Crystal, Space group, Case, experiment, Method, Remark, Result
SrCoHgGa2, P4/mmm, -, -, MACE-MPA-0 (machine-learned potential), -, C44 14.25 GPa; Poisson's ratio (Hill) 0.290; longitudinal sound speed in the polycrystalline material 3.824 km s⁻¹; polycrystalline shear wave velocity 2.078 km s⁻¹; θ_D from the mean sound velocity 246.5 K
Cu2FeMnTe4, P-42m, -, -, HSE06, -, computed energy band gap 0.00 eV
2H-silicon carbide, -, -, band gap = 3.2 eV (2H), HSE06@PBE, -, computed energy band gap 3.20 eV
Sb4SiSe8, F-43m, -, -, MS-B86bl, -, formation energy from the elements -0.22 eV atom⁻¹
TiSc2O, P63/mmc, at the lattice parameters of Sc2ZrO, -, OFR2, -, electronic density of states near the Fermi level (within about 0.2 eV) 0.952 states/eV per atom
Zn3AuPdNi, I4/mmm, "under biaxial strain of +1.5% in the (110) plane, other dimensions fixed", -, r2SCAN, -, computed energy band gap 0.00 eV
HP3-silicon disulfide, -, at p = 6 GPa, -, LDA, -, computed minimum direct band gap 2.301 eV
CsO2Cl, Cmcm, -, -, HSE06, -, largest Cs–ligand distance in the first coordination shell 3.374 Å
Ge3Sb2Se2Te4, R3m, -, -, LDA, doubtful: it includes the strain energy of another functional's geometry, formation energy from the elements -0.12 eV atom⁻¹
ZnFe6Si, R-3m, -, -, LDA, -, magnetization M 1.49 μB/atom
TaLu6O12, R-3, -3% (0001) biaxial strain, -, r2SCAN, -, electronic density of states near the Fermi level (within about 0.4 eV) 0.422 states/eV per atom; mean biaxial stress (tension positive) -11.85 GPa
Al4Se4TeS, Pmm2, +3% (100) biaxial strain, -, CHGNet 0.3.0 (machine-learned potential), -, E(ε) − E(0) 4.483 meV/atom; mean biaxial stress (tension positive) 0.835 GPa
lithium arsenate, P-43n, +1.5% (001) biaxial strain, "unstrained Li3AsO4 (orthorhombic, Pnma): density = 3.07 g/cm³", HSE06, -, density 3.166 g cm⁻³; mean NN distance 1.830 Å; shortest As–X distance (X in the first shell) 1.698 Å; largest As–ligand distance in the first coordination shell 1.698 Å; out-of-plane strain ε_⊥ for the (001) orientation -0.774 %
Fe2UP2, P4/nmm, +1% (001) biaxial strain, -, PBEsol, -, electronic density of states near the Fermi level (within about 0.2 eV) 1.045 states/eV per atom; near-E_F spin polarization 42.23 %; maximum spin magnetic moment on a single atom 0.369 μB; E(ε) − E(0) 2.845 meV/atom; mean biaxial stress (tension positive) 3.394 GPa
VTlS2O8, C2/m, -, -, r2SCAN, -, formation energy from the elements -1.76 eV atom⁻¹
Al5In2N6As, R3m, -, -, r2SCAN, -, computed energy band gap 0.00 eV
orthorhombic perovskite magnesium metagermanate, -, -, "MgGeO3 (Pbca): optical gap = 5.68 eV (polycrystal, 295 K, diffuse reflectance)", SG4, -, computed energy band gap 3.13 eV
Zn2V3, I4/mmm, uniaxial [110] strain of +1%, -, PET-MAD-S 1.6 (machine-learned potential), -, V/N 13.3 Å³ per atom
Ni4Pd2FeMn, P4/mmm, +1% (001) biaxial strain, -, LDA, -, electronic density of states near the Fermi level (within about 0.2 eV) 0.761 states/eV per atom; near-E_F spin polarization -35.40 %; maximum spin magnetic moment on a single atom 3.326 μB
A15 V3Au, Pm-3n, "+2% uniaxial strain along [110], other dimensions held", -, MS-B86bl, -, electronic density of states near the Fermi level (within about 0.2 eV) 1.625 states/eV per atom
Hg8SeTe7, Pmm2, -1.2% (001) biaxial strain, -, PBEsol, -, computed energy band gap 0.00 eV
K2O8IBr, I-4m2, -, -, r2SCAN, -, harmonic mean of the directional hole effective masses 3.347 m_e
Mn2Ba3S6, I4/mmm, non-spin-polarized, -, PBEsol, -, V/N 22.4 Å³ per atom
Fe2NiSn, P4/mmm, -, -, MACE-MPA-0 (machine-learned potential), -, lowest zone-center optical phonon frequency (negative if imaginary) 100.6 cm⁻¹